Task: estimate the GW (G0W0@PBE) result for PtSnS4 [P-3m1] (biaxially strained by +2% in the (0001) plane, cell otherwise fixed).
Answer: calculated band-gap energy 1.18 eV

Task: estimate the revTPSS result for ordered Si1.5Ge0.5C [I-4m2].
Answer: calculated band-gap energy 0.00 eV

Q: What does rVV10 give for GeSi3C3Sn [P3m1]?
A: The calculated band-gap energy is 0.00 eV.

Q: What does HSE06@PBE give for GaAlO3 [R3c] (+1% biaxial strain in the (0001) plane)?
A: The calculated band-gap energy is 5.78 eV.
Experiment gives GaAlO3 (alloy, R-3c) a band gap of 6.45 eV (film, XPS energy-loss onset).

Q: What does GW (G0W0@PBE) give for InAlN2 [P3m1]?
A: The calculated band-gap energy is 1.38 eV.
When Al0.5In0.5N (alloy, wurtzite, P63mc) is measured, the optical gap is 2.56 eV (film, sputtered on sapphire, degenerate n-type 10^20-10^21 cm-3, Burstein-Moss shifted).

Task: estimate the DFT-PBE result for Al3YO6 [R3] (+2.4% uniaxial deformation along [0001]).
Answer: calculated band-gap energy 5.17 eV

Task: estimate the DFT-PBEsol result for Zn2HgSeTe2 [P3m1].
Answer: calculated band-gap energy 0.00 eV

Q: What does PBE+D3(BJ) give for lutetium orthophosphate [P21/c]?
A: The calculated band-gap energy is 5.88 eV.
In the lab, LuPO4 (I41/amd) shows a band gap of 8.27 eV (approximate).

Task: estimate the DFT (LDA) result for GaAlNAs [P3m1] (+1.5% shear strain between [0001] and [1-100]).
Answer: calculated band-gap energy 0.00 eV

Q: What does HSE06@PBE give for TeSe5 [C2]?
A: The calculated band-gap energy is 0.76 eV.

Task: estimate the DFT (LDA) result for W3Ge2Si4 [I4/mmm].
Answer: calculated band-gap energy 0.00 eV

Task: estimate the DFT-PBE result for AlNbO4 [Pnc2] (-2.25% biaxial strain in the (100) plane).
Answer: calculated band-gap energy 3.02 eV